First-principles data

compound & space group & system & functional & EA [eV] & measured \\
\hline
(010) ZnCdMgO$_{3}$ surface & Cm & t$_{film}$ = 6.6 Å & PBE & 4.20 & - \\
alpha-GeSe & - & two-dimensional (2D) nanosheet, 4-layer slab & rev-vdW-DF2 & 3.92 & GeSe (Pnma): electron affinity = 4.27 eV (ionisation energy less the band gap) \\
(11$\bar{2}$0) AlInO$_{3}$ surface & R3c & t$_{film}$ = 10.3 Å & vdW-DF & 4.75 & - \\
(010) Ge$_{2}$N$_{2}$O surface & Cmc2$_{1}$ & t$_{film}$ = 8.8 Å & PBE & 4.93 & - \\